Calculated properties

Crystal, Symmetry, measured, Theory, Result
KAg23S8F8, P1, -, DFT-r2SCAN, bulk modulus 53 GPa
Zn3Mo2O9, P2_1/m, -, DFT-HSE06, theoretical band gap 4.80 eV
zircon-type lutetium orthovanadate, I4_1/amd, band gap = 3.8 eV (single crystal), DFT-HSE06, theoretical band gap 4.59 eV
CuAu-ordered In0.5Ga0.5Sb, -, "In0.5Ga0.5Sb (alloy, F-43m): band gap = 0.43 eV", r2SCANh, theoretical band gap 0.47 eV
NaBa16Cu31O32(10-1) surface, C2/m, -, DFT-r2SCAN, surface energy 0.65 J/m²
CaPtGe(210) surface, Pnma, -, DFT-PBEsol, surface energy 1.08 J/m²
α-divanadium carbide, -, volume = 10.99 Å³/atom (diffraction), DFT-r2SCAN, volume 10.8 Å³ per atom
FeC3O3S, P-1, -, r2SCAN+rVV10, net magnetic moment 0.00 μB per atom